DFT results

TaV2NbO10 (space group Amm2)
functional: WC
remark: doubtful: the cell and its end members may not have kept one structure
energy relative to the composition-weighted average of Ta3NbO10 and V3NbO10 in their Amm2 forms: 11.37 meV per atom

Be3ZnO3Se (space group Pm), copper replacing zinc (CuZn), 1 in 4
functional: GGA-PBEsol
unit cell dimension a: 5.238 angstrom
unit-cell parameter b: 2.993 angstrom
lattice constant c: 5.523 angstrom
doped-site bond distance d_avg, averaged over the 3 nearest neighbours: 2.129 angstrom
volume change per atom: -0.655 %

Al2PAs (space group R3m), (11-20) facet, 7.9 Å film
functional: HSE06 hybrid DFT
VBM depth below vacuum: 6.02 eV

MgCd3SSeTe2 (space group Pmm2)
functional: LAK
directionally averaged hole effective mass (harmonic mean): 0.554 m_e

corundum-type titanium sesquioxide (space group R-3c)
functional: GGA-PBEsol
atomic volume: 10.2 Å³ per atom
measured: volume 10.53 Å³/atom (diffraction)

FeCo2Ni (space group P4/mmm)
functional: GGA-PBEsol
stiffness matrix element C33: 299.9 GPa
stiffness matrix element C44: 170.9 GPa
largest atomic spin magnetic moment: 2.583 μ_B

HfSnSe3Te (space group Cm), ultrathin sheet, 1 layer
functional: WC
electronic DOS in a window of about ±0.2 eV centered on the Fermi energy: 0.187 states/eV per atom

Heusler TiAlRu2 (space group Fm-3m), Nb substituting for Al, 12.5% Nb
functional: BLYP
remark: doubtful
electronic DOS in a window of about ±0.4 eV centered on the Fermi energy: 0.565 states/eV per atom